First-principles data

wurtzite InSb (No. 186), (0001) in-plane biaxial strain of -2% | LDA (remark: without LO-TO splitting) | highest optical phonon frequency at Γ 188 1/cm; vs lab value: unstrained InSb (zincblende, F-43m): highest zone-centre phonon 179.6 cm⁻¹ (300 K, polarized micro-Raman)
SrCa2F6 (I4/mmm), -2% biaxial strain in the (001) plane | r2SCAN+D3(BJ) (remark: without LO-TO splitting) | highest optical phonon frequency at Γ 431 1/cm
B1 AlN, +1.2% [001]/[110] shear strain | PBEsol (remark: doubtful: differences from other cells or methods may come from unequal k-meshes, smearings or other settings; without LO-TO splitting) | highest optical phonon frequency at Γ 467 1/cm; vs lab value: AlN (F-43m): highest zone-centre phonon 646 cm⁻¹ (film, infrared spectroscopic ellipsometry)
ordered Ge$_{0.5}$Si$_{0.5}$O$_{2}$ (No. 65), +2.25% [001]/[100] shear strain | PBEsol (remark: without LO-TO splitting) | highest optical phonon frequency at Γ 872 1/cm
ZrSnS$_{4}$ (No. 10), at a pressure of 1 GPa | PBE+D3(BJ) (remark: without LO-TO splitting) | highest optical phonon frequency at Γ 332 1/cm
low quartz (SiO$_{2}$) | PBEsol+D3(BJ)-ATM (remark: without LO-TO splitting) | highest optical phonon frequency at Γ 1128 1/cm; vs lab value: highest zone-centre phonon 1157 cm⁻¹ (1.5 K, infrared reflectivity fit)
MgSnN$_{2}$ (No. 122) | PBEsol (remark: without LO-TO splitting) | highest optical phonon frequency at Γ 636 1/cm
MgSe (P63mc) | PBE (remark: without LO-TO splitting) | highest optical phonon frequency at Γ 313 1/cm
NaTlSb$_{2}$Se$_{4}$ (No. 12), -1% uniaxial strain parallel to [001] | SevenNet-0 (machine-learned potential) (remark: without LO-TO splitting) | highest optical phonon frequency at Γ 164 1/cm
CsSr$_{2}$AsCl$_{2}$ (No. 187), +1.5% [0001]/[1$\bar{1}$00] shear strain | PBEsol (remark: without LO-TO splitting) | highest optical phonon frequency at Γ 184 1/cm
Zn2SSe (P3m1), at 0.5 GPa | PBEsol (remark: without LO-TO splitting) | highest optical phonon frequency at Γ 305 1/cm
HgSb$_{3}$ (No. 221), at the lattice parameters of HgBi$_{3}$ | LDA (remark: without LO-TO splitting) | highest optical phonon frequency at Γ 52 1/cm
Ta$_{5}$NbRu$_{6}$ (No. 12) | PET-OMAD-S (machine-learned potential) (remark: without LO-TO splitting) | highest optical phonon frequency at Γ 208 1/cm
ScAlO$_{3}$ (No. 156), at a pressure of 10 GPa | PBEsol (remark: without LO-TO splitting) | highest optical phonon frequency at Γ 765 1/cm
ZrCl$_{4}$ (No. 13), -3% uniaxial strain parallel to [100] | PBE+D3(BJ) (remark: without LO-TO splitting) | highest optical phonon frequency at Γ 397 1/cm
hexagonal-diamond Ge (P63/mmc) | GFN1-xTB (tight binding) (remark: without LO-TO splitting) | highest optical phonon frequency at Γ 231 1/cm; vs lab value: highest zone-centre phonon 299 cm⁻¹ (4-layer polytype, powder, Raman)
MnCoTi$_{2}$O$_{6}$ (No. 146) | PET-OMat-S (machine-learned potential) (remark: not the ground state; without LO-TO splitting) | highest optical phonon frequency at Γ 665 1/cm
SiH (No. 164), (0001) in-plane biaxial strain of -3% | r2SCAN+D3(BJ) (remark: without LO-TO splitting) | highest optical phonon frequency at Γ 2207 1/cm
SnP$_{3}$ (No. 166) | PBEsol (remark: without LO-TO splitting) | highest optical phonon frequency at Γ 379 1/cm
2H-Ag, (0001) in-plane biaxial strain of -3.6% | PBE (remark: without LO-TO splitting) | highest optical phonon frequency at Γ 154 1/cm
ScCrH$_{2}$ (No. 47), +2% uniaxial strain parallel to [001] | MACE-MPA-0 (machine-learned potential) (remark: without LO-TO splitting) | highest optical phonon frequency at Γ 1337 1/cm
ordered W$_{0.5}$Mo$_{0.5}$IrCo$_{2}$ (No. 38) | PET-OMat-S (machine-learned potential) (remark: without LO-TO splitting) | highest optical phonon frequency at Γ 259 1/cm
AlBN2 (Pmmn) | rev-vdW-DF2 (remark: without LO-TO splitting) | highest optical phonon frequency at Γ 1227 1/cm
ordered Li$_{0.5}$Na$_{0.5}$O (No. 123) | SevenNet-0 (machine-learned potential) (remark: without LO-TO splitting) | highest optical phonon frequency at Γ 345 1/cm